First-principles data

Formula & Symmetry & Case & Functional & Result & experimental value \\
\hline
tetragonal AgZnGaTe₃ & I4̄2d & - & r2SCAN+rVV10 & ΔHf -0.4 eV/atom & - \\
monoclinic lithium trititanate & P2₁/m & - & r2SCAN & electronic dielectric permittivity εel (r2SCAN meta-GGA) 4.56 & - \\
orthorhombic CuGePSe & Pca2₁ & - & r2SCAN & average volume per atom 20 Å3/atom & - \\
tetragonal Ag₂AlBS₄ & I4̄ & (110) surface & r2SCAN & surface energy per unit area 0.7 J/m² & - \\
orthorhombic Y₂ScN₃ & Immm & - & r2SCAN & volumetric mass density 5.39 g cm⁻³; energy relative to competing phases 59 meV per atom; atomization energy per atom 6.41 eV/atom & - \\
tetragonal Sc₁₀Se₁₉ & P4₂/n & (001) surface & the study of adsorption in HSE06+D4 (starting from r2SCAN+rVV10's structures) & adsorption energy ΔE_S calculated with HSE06+D4 -0.75 eV & - \\
triclinic Ba₇Sr₈Mg(O₂)₁₆ & P1 & - & r2SCAN0 & calculated bandgap 6.2 eV & - \\
pyroxene-type BiGaO₃ & - & - & DD-r2SCANH with spin-orbit coupling & DD-r²SCANH Eg(min. direct) − Eg(fundamental) 0.06 eV & - \\
LuPt2Si & Pnma & (211) surface & PBEsol & E_vac − EF 4.4 eV & - \\
orthorhombic Sr₃Au₄Ga₄ & Immm & - & r2SCAN & K0 63 GPa & - \\
orthorhombic Ba₃P₄ & Fdd2 & (100) surface & r2SCAN+rVV10 & ionization energy 2.7 eV & - \\
monoclinic TiNb₂C & C2/m & - & r2SCAN & average volume per atom 15 Å3/atom & - \\
orthorhombic BaB₂S₃O₁₃ & Pnma & - & HSE06 & calculated Eg (direct) 8.55 eV & - \\
Ga8Al8As8P7N & P1 & - & r2SCANh & ΔHf -0.6 eV/atom & - \\
tetragonal YCo₂B₂ & I4/mmm & - & derived from r2SCAN, and from the RPA on the lowest face (on RPBE's orbitals, with r2SCAN's relaxation) & shear modulus times atomic spacing, normalized by the random-phase approximation (RPA) surface energy 11.8 & - \\
orthorhombic BaYCuS₃ & Cmcm & (011) surface & r2SCAN & surface energy per unit area 0.6 J/m² & - \\
Ti2Zn2Al & Cmmm & (001) surface & r2SCAN & surface energy per unit area 1.8 J/m² & - \\
tsumoite (bismuth monotelluride) & - & - & r2SCAN+D4 & average volume per atom 35 Å3/atom & volume 33.89 Å³/atom (diffraction) \\
HfGe16Si15S48 & P1 & - & r2SCAN+D4 & calculated bandgap 2.4 eV & - \\
Fe2CoB2 & Cmmm & (131) surface & r2SCAN & surface energy per unit area 2.6 J/m² & - \\
monoclinic KV₂Te₃ & P2₁/m & (100) surface & r2SCAN+rVV10 & surface energy per unit area 0.4 J/m² & - \\
Mg6Rh & Cmcm & - & r2SCAN & average volume per atom 20 Å3/atom & - \\
rhombohedral Lu₂ScNi₉ & R3m & (112̄0) surface & r2SCAN & surface energy per unit area 2.1 J/m² & - \\
SrCa3Hf4O12 & Pm & - & HSE06 & calculated Eg (direct) 6.07 eV & - \\